## Sc2GeSi (Amm2), +0.5% biaxial strain in the (001) plane
PBEsol results
atomic volume: 18.3 Å³/atom

## AuAgPb6 (R-3m, rhombohedral)
PET-OMat-S (machine-learned potential) results
atomic volume: 28.5 Å³/atom

## CuSnAl (Fmmm, orthorhombic)
LDA results
atomic volume: 17.0 Å³/atom

## PtCoNi2Si4 (Pm, monoclinic), +0.8% strain applied along the [010] axis
PET-OMAD-S (machine-learned potential) results
atomic volume: 12.5 Å³/atom

## PdCuNiSn (F-43m), at 7.5 GPa
PET-OMAD-S (machine-learned potential) results
atomic volume: 13.5 Å³/atom

## BaFe2TiO6 (R3, rhombohedral)
PBEsol results
atomic volume: 11.6 Å³/atom

## CaVAsO6 (Cm, monoclinic)
PET-OMAD-S (machine-learned potential) results
atomic volume: 14.6 Å³/atom

## rock-salt GeS (Fm-3m, cubic)
SCAN results
atomic volume: 19.5 Å³/atom
experimental value: GeS (Pnma): volume 20.48 Å³/atom (diffraction)

## HfZrSi2S8 (P422, tetragonal)
PET-MAD-S 1.6 (machine-learned potential) results
atomic volume: 18.6 Å³/atom

## wurtzite MgTe (P63mc, hexagonal), biaxially strained by +0.5% in the (0001) plane
PET-OMat-S (machine-learned potential) results
atomic volume: 34.7 Å³/atom
experimental value: unstrained MgTe (P63mc): volume 33.00 Å³/atom (diffraction)

## Ti3Mo3Co7 (R3m, rhombohedral)
PBEsol results
atomic volume: 12.3 Å³/atom

## Pb2ZrTiO6 (Pmm2, orthorhombic)
PBEsol results
atomic volume: 13.6 Å³/atom